Computed values

crystal, symmetry, case, theory, remark, result, lab value
tin tungsten oxide SnWO5, "Pmn21, #31", -, TPSS, doubtful: it includes the strain energy of another functional's geometry, heat of formation -1.78 eV atom⁻¹, -
Ag, Fm-3m, -, PBE, -, DOS within ~0.2 eV of EF 0.275 states/eV per atom; average vF 13.91 10⁵ m/s; Hill-averaged shear modulus GH 27.37 GPa; Young's modulus E in the Hill approximation 74.73 GPa; C11 111.9 GPa; C12 82.52 GPa, "shear modulus = 30.3 GPa (293 K, isotropic aggregate), Young's modulus = 82.7 GPa (293 K, isotropic aggregate), C11 = 124 GPa (single crystal, 300 K), C12 = 93.4 GPa (fcc, 298 K)"
MgSnSSe, "P-6m2, #187", pressurized to 4.5 GPa, rev-vdW-DF2, -, volume 26.7 Å^3/atom, -
barium tritelluride, "P-421m, #113", -, vdW-DF2, -, heat of formation -0.97 eV atom⁻¹, -
magnesium zinc oxide Mg3Zn4O7, "R3m, #160", +1% (11-20) biaxial strain, PBE, -, unit-cell edge length a 3.286 Å; c 56.49 Å; theoretical density 4.249 g/cm^3; average distance from each atom to its closest neighbor 2.005 Å; shortest Zn nearest-neighbour distance 2.009 Å; longest Zn bond length in the first coordination shell 2.019 Å, -
barium zirconium molybdenum oxide Ba2ZrMoO6, "Fm-3m, #225", uniaxial [111] strain of -3.6%, PBEsol, -, unit-cell edge length a 8.174 Å; theoretical density 6.794 g/cm^3; average distance from each atom to its closest neighbor 2.170 Å; shortest Zr nearest-neighbour distance 2.094 Å; longest Zr bond length in the first coordination shell 2.094 Å; mean lateral strain ε_lat 1.121 %, -
manganese iridium mercury germanide Mn2Ir4HgGe, "R-3m, #166", -, LDA, -, calculated band gap 0.00 eV, -
In2CS, "R3m, #160", -, PBE, without LO-TO splitting, top zone-centre optical mode 508 cm-1, -
disilicon dinitride oxide, "Cmc21, #36", -1% (100) biaxial strain, PBE+D3(BJ), -, volume 11.6 Å^3/atom, unstrained Si2N2O (Cmc21): volume = 11.70 Å³/atom (diffraction)
C15 SrIr2, -, -, optB88-vdW, -, DOS within ~0.2 eV of EF 1.040 states/eV per atom, -
Hf3Ag intermetallic, "Pm-3m, #221", -, r2SCAN, -, DOS within ~0.2 eV of EF 1.424 states/eV per atom, -
PtNiGeSi, "P21/m, #11", -, AM05, -, heat of formation -0.52 eV atom⁻¹, -
scandium indium aluminum nitride Sc4InAlN6, "C2/m, #12", uniaxial [001] strain of -2%, PBE0, -, calculated band gap 2.68 eV, -
ordered In0.5Ga0.5P0.75Sb0.25, "Amm2, #38", -, vdW-DF-cx, -, heat of formation -0.16 eV atom⁻¹, -
ordered Na0.5Li0.5GaSe2, "C2221, #20", -, PBEsol, -, transverse elastic wave velocity in the polycrystal 1.469 km/s; elastic-constant Debye temperature TD 167.1 K, -
ordered In0.5Ga0.5P0.25As0.5Sb0.25, "Pmm2, #25", uniaxial [001] strain of -0.8%, PET-OMat-S (machine-learned potential), -, volume 27.3 Å^3/atom, -
lead zinc sulfide PbZnS2, "I4/mcm, #140", -, PBE, -, volume 21.5 Å^3/atom, -
ordered GaTe0.25Se0.5S0.25, "Cm, #8", -2.4% (001) biaxial strain, PBEsol, doubtful: the gap is so narrow that the bands may be inverted, direction-averaged hole mass mh (harmonic mean) 0.268 mₑ, -
Al2B3N5, "Fmm2, #42", -, rev-vdW-DF2, -, heat of formation -1.09 eV atom⁻¹, -
ordered SnS1.5Se0.5, "Pmc21, #26", uniaxial [010] strain of +1.2%, LDA, doubtful, direction-averaged hole mass mh (harmonic mean) 0.666 mₑ, -
Ruddlesden–Popper Sr3Ti2O7, I4/mmm, "-2.4% uniaxial strain along [110], other dimensions held", PBE, -, average distance from each atom to its closest neighbor 2.109 Å; shortest Sr nearest-neighbour distance 2.483 Å; longest Sr bond length in the first coordination shell 2.791 Å, -
ordered Na0.5Li0.5TaO3, "R32, #155", uniaxial [1-100] strain of +1.5%, HSE06@PBE, -, calculated minimum direct band gap 4.782 eV, -
lead silver zirconium telluride PbAg2ZrTe4, "Cmm2, #35", -, SevenNet-l3i5 (machine-learned potential), -, Hill-averaged shear modulus GH 3.45 GPa; Young's modulus E in the Hill approximation 9.46 GPa; Poisson's ratio (Hill) 0.373; longitudinal sound speed in the polycrystalline material 1.702 km/s; transverse elastic wave velocity in the polycrystal 0.767 km/s; elastic-constant Debye temperature TD 77.76 K, -
nickelous chloride, -, "two-dimensional crystal, +2.4% in-plane biaxial strain", PBEsol, -, average distance from each atom to its closest neighbor 2.378 Å; thickness d from the bottommost to the topmost atom 2.514 Å; shortest Ni nearest-neighbour distance 2.378 Å; longest Ni bond length in the first coordination shell 2.378 Å, -
1T-TiSSe, -, -, rev-vdW-DF2, -, DOS within ~0.2 eV of EF 0.233 states/eV per atom; average vF 3.504 10⁵ m/s; Hill-averaged shear modulus GH 27.06 GPa; Young's modulus E in the Hill approximation 65.73 GPa; C11 121.1 GPa; C12 26.25 GPa, -
Co2PCl, P-4m2, -, PBE, -, volume 14.9 Å^3/atom, -
Au2CuSn3, P63/mcm, +2% biaxial strain in the (0001) plane, PBEsol, -, strain perpendicular to the (0001) plane -1.101 %, -
CoPb2TeO6, Fm-3m, -, PBE, not the ground state; doubtful, average distance from each atom to its closest neighbor 2.174 Å, -
ordered HgS0.5Se0.5, "R-3m, #166", -, PBE, -, C13 48.13 GPa; C33 88.15 GPa; C44 15.05 GPa; Poisson's ratio (Hill) 0.376; longitudinal sound speed in the polycrystalline material 3.012 km/s; transverse elastic wave velocity in the polycrystal 1.345 km/s, -
ordered Ge1.5Si1.5N4, "C2, #5", +3% (100) biaxial strain, PET-OMAD-S (machine-learned potential), -, strain-induced change in total energy 17.30 meV per atom; avg. in-plane stress (+ = tension) 8.773 GPa, -
ordered Ga0.5Al0.5As0.5Sb0.5, "R3m, #160", -, LDA, -, Hill-averaged shear modulus GH 35.82 GPa; Young's modulus E in the Hill approximation 90.03 GPa; C11 112.6 GPa; C12 37.44 GPa; C13 32.03 GPa; C33 127.7 GPa, -
Hf2CoCuSn2, P3m1, -, PBEsol, -, calculated band gap 0.00 eV, -